Simulation summary

Q: What does r2SCAN give for Cm₄Se₇S (space group P1, #1)?
A: The volume is 23.9 A^3/atom.

Q: What does r2SCAN give for AlSr₂Ge₃ (space group Fmmm, #69)?
A: The volume is 25.5 A^3/atom.

Q: What does r2SCAN give for Y3HfGa12 (space group P4/mmm)?
A: The volume is 18.5 A^3/atom.

Task: estimate the r2SCAN result for In₅MgSc₂ (space group Amm2, #38).
Answer: volume 22.5 A^3/atom

Task: estimate the r2SCAN+rVV10 result for LiGdBr4 (space group I41/a).
Answer: volume 27.0 A^3/atom

Q: What does r2SCAN give for Co₃Zr₂Ge₄ (space group Cmce, #64)?
A: The volume is 14.5 A^3/atom.

Q: What does r2SCAN give for YPd2Ag (space group Fm-3m)?
A: The volume is 18.4 A^3/atom.

Task: estimate the r2SCAN result for Au₂PtSr₈N (space group P2/m, #10).
Answer: volume 36.3 A^3/atom

Q: What does r2SCAN give for La6Ru2Ge (space group C2/c)?
A: The volume is 29.5 A^3/atom.

Task: estimate the r2SCAN result for K2Ag2TeO6 (space group C2/m).
Answer: volume 15.8 A^3/atom

Task: estimate the r2SCAN result for Ti2AuC (space group Cmcm).
Answer: volume 13.7 A^3/atom

Task: estimate the r2SCAN+rVV10 result for PtTaSe₅ (space group Cmcm, #63).
Answer: volume 22.7 A^3/atom

Q: What does r2SCAN give for LiLaZn2Ge2 (space group P-3m1)?
A: The volume is 19.0 A^3/atom.

Q: What does r2SCAN+rVV10 give for C₁₈H₂₆N₆O₁₀ (space group P1̄, #2)?
A: The volume is 8.3 A^3/atom.

Task: estimate the r2SCAN result for Bi₂In₃Mg₈ (space group Cmmm, #65).
Answer: volume 26.4 A^3/atom

Task: estimate the r2SCAN result for Ga₄Rh₂ScY (space group Amm2, #38).
Answer: volume 17.3 A^3/atom

Q: What does r2SCAN give for TiV2Ni9 (space group P4/mmm)?
A: The volume is 11.1 A^3/atom.

Q: What does r2SCAN give for Eu2CuO4 (space group I4/mmm)?
A: The volume is 12.9 A^3/atom.

Task: estimate the r2SCAN result for In₂Ca₅ (space group Ibam, #72).
Answer: volume 33.2 A^3/atom

Q: What does r2SCAN give for Y₁₁Si₁₀ (space group I4/mmm, #139)?
A: The volume is 22.7 A^3/atom.

Task: estimate the r2SCAN+rVV10 result for vanadium pentafluoride (space group Pnma, #62).
Answer: volume 13.6 A^3/atom

Q: What does r2SCAN give for Hf3Rh2PdAl3 (space group P-62m)?
A: The volume is 17.0 A^3/atom.

Task: estimate the r2SCAN result for Al₄Au₂Ca (space group Pnma, #62).
Answer: volume 18.5 A^3/atom

Task: estimate the r2SCAN result for InAg₂Sc₈ (space group C2/m, #12).
Answer: volume 22.8 A^3/atom

Q: What does r2SCAN give for Ni15InAl4 (space group P4/mmm)?
A: The volume is 11.3 A^3/atom.

Task: estimate the r2SCAN result for AuCu₁₄As (space group Amm2, #38).
Answer: volume 12.2 A^3/atom

Q: What does r2SCAN+rVV10 give for Sn₃MgCa₂Te₆ (space group C2/m, #12)?
A: The volume is 31.4 A^3/atom.

Q: What does r2SCAN give for AlZrPt₂ (space group Pnma, #62)?
A: The volume is 16.8 A^3/atom.

Q: What does r2SCAN+rVV10 give for Sr₆AsN₂Cl₃ (space group C2/m, #12)?
A: The volume is 25.3 A^3/atom.

Measurements on Ba2NH (R-3m) find a volume of 23.97 Å³/atom (293 K, diffraction).
Q: What does r2SCAN give for barium nitride hydride (space group R3̄m, #166)?
A: The volume is 24.0 A^3/atom.

Task: estimate the r2SCAN result for Cr₁₁Mo₅ (space group Pm, #6).
Answer: volume 13.8 A^3/atom

Q: What does r2SCAN+rVV10 give for SnBaTe₂F (space group P4/nmm, #129)?
A: The volume is 29.1 A^3/atom.